DFT results

Calculations on Mn₃PtN (R3̄m, rhombohedral) ((101̄0) biaxial strain, ε = +3%) with DFT-PBEsol yield a strain perpendicular to the (101̄0) plane of -3.576 %. Calculations on SrAl₂TiO₆ (P3̄m1, trigonal) with DFT-PBE yield an atomic volume of 12 Å³ per atom. Calculations on alpha-PbO2-type MgH₂ with GW (G0W0 from PBEsol) yield a calculated E_g^dir of 5.613 eV. Calculations on WMoN₂ (P3̄m1, trigonal) with PW91 yield a density of states within about 0.2 eV of the Fermi energy of 0.450 states/eV per atom and an average v_F of 7.178 10⁵ m/s. With DFT (r2SCAN), we obtain for Rb₂CaH₄ (I4/mmm, tetragonal) ((110) biaxial strain, ε = -2%) a hole conductivity effective mass (directional harmonic mean) of 1.573 m0, an E_strain of 2.614 meV/atom and a mean biaxial stress (tension positive) of -0.926 GPa. Experiment gives unstrained AlN (P63mc) a volume of 10.43 Å³/atom (diffraction). With MACE-MPA-0+D3(BJ) (machine-learned potential), we obtain for wurtzite AlN (+0.75% uniaxial deformation along [112̄0]) an atomic volume of 10 Å³ per atom. Calculations on LiNi₆P₄ (P6̄m2, hexagonal) with WC yield a density of states within about 0.4 eV of the Fermi energy of 0.525 states/eV per atom. With DFT-PBE, we obtain for InGa2SbN4 (P-42m) a density ρ of 6.174 g/cc, an average nearest-neighbor distance of 2.066 Å, a lattice constant a of 4.829 Å, a lattice parameter c of 4.983 Å and an average distance from the Sb site to its 4 nearest neighbors of 2.249 Å. With DFT-PBE, we obtain for VNbO₄ (P4̄2₁m, tetragonal) (in the ferromagnetic phase) an atomic volume of 11 Å³ per atom. Experiment gives Cu2In (P63/mmc) a = 4.27, c = 5.24 Å (NiAs type). With DFT-PBE, we obtain for eta-Cu₂In a lattice constant a of 4.478 Å, a lattice parameter c of 5.374 Å, a density ρ of 8.610 g/cc and an average nearest-neighbor distance of 2.619 Å. Calculations on Mn3S2Se (I-4m2) (spins ferromagnetic) with LAK yield a largest atomic spin magnetic moment of 4.492 Bohr magnetons. With CHGNet 0.3.0 (machine-learned potential), we obtain for HfMoTi2O8 (Cmmm) (remark: without LO-TO splitting) a highest phonon wavenumber at q = 0 (without LO–TO splitting) of 703 cm^-1. Calculations on Zr6CO (P312) with DFT-PBEsol yield a density of states within about 0.2 eV of the Fermi energy of 0.718 states/eV per atom. With DFT-PBE, we obtain for Pd2PtNi5 (P4/mmm) (on the lattice of Mn2PtNi5) a calculated VBM–CBM gap of 0.0 eV. Calculations on PbSrHf₂O₆ (Amm2, orthorhombic) with DFT (r2SCAN) yield a formation energy of -3.2 eV atom⁻¹. Calculations on PdSn₄ (Ccce, orthorhombic) with DFT-PBE yield a distance from palladium to the furthest atom in its first coordination sphere of 2.841 Å. With PET-OMat-S (machine-learned potential), we obtain for In₂Cu (Fm3̄m, cubic) an incompressibility of 55 GPa. Calculations on WMoS₂Se₂ (Cm, monoclinic) ((100) biaxial strain, ε = +0.75%) with PBE+D3(BJ) yield an atomic volume of 19 Å³ per atom. With DFT-PBEsol, we obtain for beta-quartz SiO₂ ((101̄0) biaxial strain, ε = +1.5%) an E_strain of 3.783 meV/atom and a mean biaxial stress (tension positive) of 3.083 GPa. With TPSS, we obtain for GeSi₂C₂Sn (Imm2, orthorhombic) a calculated VBM–CBM gap of 0.0 eV. Calculations on In₂TeS (R3̄m, rhombohedral) with SevenNet-0 (machine-learned potential) yield an incompressibility of 50 GPa. Calculations on SiGe7 (P3m1) (-1.5% uniaxial strain along [0001]) with PET-OMAD-S (machine-learned potential) yield an E_strain of 2.058 meV/atom and a uniaxial tensile stress (negative in compression) of -1.991 GPa. Calculations on KInP₂S₇ (C2, monoclinic) ((010) biaxial strain, ε = +3%) with RPBE+D3 yield a calculated VBM–CBM gap of 2.1 eV. With DFT (r2SCAN), we obtain for ScInSiGeO₇ (C2, monoclinic) (ordered, space group C2, 0% unlike pairs) an atomic volume of 12 Å³ per atom. With HSE06@PBE, we obtain for Cd₃SeTe₂ (P3m1, trigonal) a calculated VBM–CBM gap of 1.0 eV. With rev-vdW-DF2, we obtain for W₂Sn₂S₅Te₃ (P3m1, trigonal) an atomic volume of 23 Å³ per atom. Calculations on IrCo₃GeSi₃ (R3, rhombohedral) (2.5 GPa) with DFT (LDA) yield a calculated VBM–CBM gap of 0.0 eV. With RPBE, we obtain for zinc-blende SnGe an incompressibility of 42 GPa. With DFT-PBEsol, we obtain for tetragonal CrB (I4₁/amd, tetragonal) (-1.5% uniaxial deformation along [100]) a density of states within about 0.2 eV of the Fermi energy of 0.512 states/eV per atom and an E_strain of 3.066 meV/atom. Calculations on GeSi₂C₃ (P3m1, trigonal) with DFT-PBEsol yield a lattice constant a of 3.139 Å, a lattice parameter c of 7.692 Å, a density ρ of 4.170 g/cc and an average nearest-neighbor distance of 1.899 Å. With MACE-MPA-0 (machine-learned potential), we obtain for CdAl₂Bi₂ (Cmmm, orthorhombic) a formation energy of 0.2 eV atom⁻¹. Experimentally, unstrained K2NaAlF6 (Fm-3m) has a volume of 13.36 Å³/atom (diffraction). Calculations on elpasolite K₂NaAlF₆ ((110) biaxial strain, ε = +3%) with DFT-PBEsol yield an atomic volume of 14 Å³ per atom.